Calculated properties

## Al8As3PSb4 (space group C2, No. 5), -1.5% uniaxial strain along [010]
HSE06@PBE results
computed smallest direct gap: 1.675 eV

## GeN4Sc2Zn (space group I-42m, No. 121)
HSE06 hybrid DFT results
computed band gap: 3.35 eV

## MgNiO2 (magnesium nickel oxide) (space group Pmmm, No. 47)
PET-OMat-S (machine-learned potential) results
shear modulus (Hill average): 94.16 GPa
Young's modulus (Hill average): 236.2 GPa
Poisson's ratio (Hill average): 0.254
longitudinal speed of sound in a polycrystal: 7.550 km/s
transverse speed of sound in a polycrystal: 4.335 km/s
elastic Debye temperature: 676.2 K

## intermetallic Mn2Ga5 (space group P4/mbm, No. 127), -4.5% biaxial strain in the (001) plane
r2SCAN meta-GGA results
lattice constant a: 8.403 Å
lattice constant c: 2.751 Å
density: 7.839 g/cm³
mean distance to the nearest neighbour: 2.535 Å
shortest distance from Mn to its first shell of neighbours: 2.542 Å
longest distance from Mn to its first shell of neighbours: 2.751 Å
experiment: unstrained Mn2Ga5 (P4/mbm): a = 8.859, c = 2.709 Å (293 K, diffraction)

## Ga4SeS3 (space group C2/m), C2/m order with 50% unlike pairs
revM06 results
remark: doubtful: it includes the strain energy of another functional's geometry
energy relative to the Cm order: -1.719 meV/atom

## IGZO (InGaZnO4) (space group R3m, No. 160), +1% biaxial strain in the (10-10) plane
PBEsol+D3 results
mean electron mass: 0.18 electron masses
experiment: unstrained InGaZnO4 (amorphous): electron mass 0.34 m_e

## intermetallic Ti2IrAl5 (space group C2/m, No. 12)
r2SCAN meta-GGA results
lattice constant a: 9.630 Å
lattice constant b: 5.629 Å
lattice constant c: 5.498 Å
density: 5.738 g/cm³
mean distance to the nearest neighbour: 2.749 Å
β of the conventional cell: 124.8 °

## O11Sc2Si4 (space group P-1, No. 2), at 3 GPa
rev-vdW-DF2 results
mean electron mass: 1.23 electron masses

## AsBi4Sc5 (space group Immm, No. 71), on the lattice of Sc5SbBi4
DFT (PBEsol) results
density of states within about 0.2 eV of the Fermi level: 0.230 states/eV per atom

## intermetallic WAu5 (space group P-62m, No. 189)
DFT-LDA results
density of states within about 0.2 eV of the Fermi level: 0.604 states/eV per atom

## Ge7Si2C3 (space group P3m1)
DFT (PBEsol) results
energy of formation: 0.49 eV per atom

## alpha-PbO2-type germanium dioxide
DFT-LDA results
remark: doubtful
hole mass (harmonic mean over directions): 0.846 m_e